First-principles data

Compound	Symmetry	System	observed	Theory	Remark	Result
AgLiSe(100) surface	P21	d_slab = 12.3 Å	-	vdW-DF-cx	-	EA 3.57 eV
Mo2S3Se	Cm	freestanding sheet, 1 monolayer	-	PBE	doubtful	VBM depth below vacuum 5.97 eV
Ge2SSe	Pmc21	sheet, 3 layers	Ge2SSe (alloy, Pnma): ionisation energy = 5.6 eV (XPS)	PBE0@PBE	doubtful	VBM depth below vacuum 5.37 eV
In2PtSr(001) surface	Cmcm	d_slab = 7.9 Å	-	PBEsol	-	surface energy 1.02 J m⁻²
lithium metaborate(110) surface	I-42d	d_slab = 4.5 Å	-	PW91	-	VBM depth below vacuum 6.20 eV
GaInSe2	R3m	cadmium substitutional on gallium (Cd_Ga), site fraction 1/7	-	PET-OMat-S+D3(BJ) (machine-learned potential)	-	substitution energy E_sub 0.40 eV
Pd4Te7Se	R3	-	-	MACE-MPA-0 (machine-learned potential)	-	Hill shear modulus 22.33 GPa; Hill-averaged Young's modulus 59.26 GPa; ω_max(Γ) of the simulation cell 142.9 1/cm; energy relative to the composition-weighted average of PdSe2 and PdTe2 in their Pa-3 forms 1.953 meV atom⁻¹; VRH Poisson's ratio 0.327; isotropic aggregate V_P 3.315 km s⁻¹
AlGa3Sb4	Cm	-	-	PBEsol	-	cell parameter a 14.23 angstrom; b lattice parameter 8.629 angstrom; unit cell dimension c 10.31 angstrom
ThTe3	P21/m	sheet, 2 layers	-	r²SCAN+D3(BJ)	-	harmonic mean of the directional hole effective masses 1.083 m0
Cd5MgS3Se3	Pm	neutral sulfur vacancy defect (Vac_S) (site 3 of 3), 24-atom cell, chemical potentials of the pure elements	-	PBE	doubtful: it includes the strain energy of another functional's geometry	E_form 2.31 eV
TiZrGe2(010) surface	Amm2	d_slab = 3.9 Å	-	PBEsol	-	vacuum work function 4.03 eV
ReAg2Cl6	R-3	sheet, 1 layer	-	rev-vdW-DF2	-	VBM depth below vacuum 6.39 eV